DFT results

When La4(BH4)2(BO3)3(OH) [C2] is calculated with hybrid DFT (HSE06), the formation energy is -1.97 eV per atom.
Experimentally, PtIn2 (Fm-3m) has a density of 10.94 g/cm³ (damiaoite). We ran DFT (r2SCAN) on damiaoite (PtIn2) and found that its mass density is 10.74 g cm⁻³, its energy relative to the most stable decomposition products is -50 meV atom⁻¹, its cohesive energy is 4.10 eV per atom and its DOS at the Fermi level is 0.37 per eV per atom.
When KSn(SO4)F [P-1] is calculated with r2SCAN+rVV10, the formation energy is -1.96 eV per atom.
We ran phonons alone in r2SCAN, at 300 K on Li2PdAg3 [P-3m1] and found that its electron mean free path λ at 300 K (r2SCAN) is 31.0 nm.
When IrGeAs [Pmn21] is calculated with hybrid DFT (HSE06), the theoretical Eg (direct) is 0.83 eV and the theoretical band-gap energy (incl. SOC) is 0.32 eV.
When CuTaTe5 [I-4] is calculated with r2SCAN+rVV10, the atomic volume is 33.0 Å³ per atom.
We ran DFT (r2SCAN) on Ni3PdBe4 [Im-3m] and found that its theoretical E_gap is 0.00 eV.
We ran r2SCAN+rVV10 on TiMoO2(PO4)2 [P4/n] and found that its formation energy is -2.50 eV per atom.
We ran at 0 K, r2SCAN+rVV10 on NaAlSnSe4 [I-4] and found that its maximum clamped Pockels coefficient r^S is 4.94 pm/V, its maximum n³r (clamped) is 59.3 pm/V and its constant-strain n³r normalised by the permittivity along the field for the most favourable direction is 7.51 pm/V.
As measured, ScCl3 (R-3) has a formation enthalpy of -220.8 kcal/mol (298 K). We ran r2SCAN+rVV10 on scandium(III) chloride (ScCl3) [R-3] and found that its formation energy is -2.51 eV per atom.
When ThOSe (P4/nmm) is measured, the band gap is 1.65 eV (single crystal, single-crystal optical absorption). We ran hybrid DFT (HSE06) on thorium oxide selenide (ThOSe) [P4/nmm] and found that its theoretical Eg (direct) is 1.57 eV.
When ZrNiSb [Pnma] is calculated with DFT (r2SCAN), the magnetic moment is 0.00 μ_B/atom.
We ran vdW-DF-cx on CsHI2Cl2 [Cm] and found that its magnetic moment is 0.00 μ_B/atom.
When In2(NO2)Cl5 [P1] is calculated with rev-vdW-DF2, the magnetic moment is 0.00 μ_B/atom.
We ran DFT (r2SCAN) on MgCdGeSe4 [Pnma] and found that its atomic volume is 25.0 Å³ per atom.
When Ge4Si [I41/a] is calculated with r2SCAN, of the electrons alone, at long wavelengths, the birefringence is 0.002 and the refraction index is 3.862.
When Li2BiSe2Br [R3m] is calculated with PBEsol, at 300 K with vibrations, the mean atomic volume at T = 300 K from the PBEsol functional with lattice vibrations is 25.24 Å³ per atom.
We ran hybrid DFT (HSE06) on Mg2AsN3 [Cmc21] and found that its formation energy is -0.54 eV per atom.
We ran DFT (r2SCAN) on LiCaCd [Pnma] and found that its magnetic moment is 0.00 μ_B/atom.
When LiIn2Se3I [Cm] is calculated with r2SCAN+rVV10, the static dielectric constant κ is 8.4.
When BaGe(AsO4)2 [C2/m] is calculated with r2SCAN with independent particles and HSE06's gap, at 589 nm, the refractive-index anisotropy Δn at 589 nm (when below the direct energy gap) is 0.050 and the n at 589 nm (for ħω < direct Eg) is 1.77.
When Ba3N4 [C2] is calculated with r2SCAN+rVV10, for the best-conducting or the mean polarisation, the lowest plasmon energy (best-conducting or mean polarization) is 3.28 eV.
We ran r2SCAN+rVV10 on CeCl2F6 [C2] and found that its atomic volume is 18.1 Å³ per atom.
We ran DFT (PBEsol) on hafnium tin carbide MAX phase [P63/mmc] (wavelength: 800, thickness: 10) and found that its smallest principal plasma frequency ħω_p is 3.96 eV, its middle principal plasma frequency normalised by the highest is 1, its power reflection coefficient at 800 nm is 50 %, its plasmonic figure of merit −ε′/ε″ at 800 nm is 0.00, its CIELAB L* is 75 and its a* is -1.
We ran r2SCAN, of the electrons alone, at long wavelengths on Sr2PdTiO6 [P63/mmc] and found that its refraction index is 2.481 and its birefringence is 0.215.
When CsAl2S3Br [C2] is calculated with r2SCAN, of the electrons alone, at long wavelengths, the birefringence is 0.130 and the refraction index is 1.778.
We ran r2SCAN+rVV10 on RbScTe2 [R-3m] and found that its min. optical phonon freq. (Γ point) is 72 cm^-1 and its ω_max(Γ) with LO–TO splitting is 249 cm^-1.
We ran r2SCAN, from the Fermi surface on Na2LuZn3Ge3 [P3m1] and found that its mean plasma energy ħω_p is 3.33 eV.
Experimentally, Cs2TeCl6 (Fm-3m) has a density of 3.5 g/cm³. We ran r2SCAN+rVV10 on vacancy-ordered double perovskite cesium hexachlorotellurate and found that its mass density is 3.60 g cm⁻³, its energy relative to the most stable decomposition products is -107 meV atom⁻¹ and its cohesive energy is 2.94 eV per atom.
When RbK4Bi2 [R-3m] is calculated with hybrid DFT (HSE06), the theoretical Eg (direct) is 0.07 eV.
When Cs2Al[B(OH)4](OH)4 [P4/n] is calculated with hybrid DFT (HSE06), the theoretical Eg (direct) is 6.69 eV.
When magnesium orthotellurate (Mg3TeO6) [R3] is calculated with a calculation of effective masses (r2SCAN on HSE06's structure, without spin-orbit coupling), the average hole effective mass is 7.36 m₀, the electron density-of-states effective mass is 0.46 m₀, the effective electron mass mn* in the direction of lowest mass is 0.46 m₀, the heaviest principal electron mass is 0.48 m₀, the vertical energy gap from the conduction band edge to the next band up is 4.57 eV and the density of states effective mass of holes mdh is 17.48 m₀.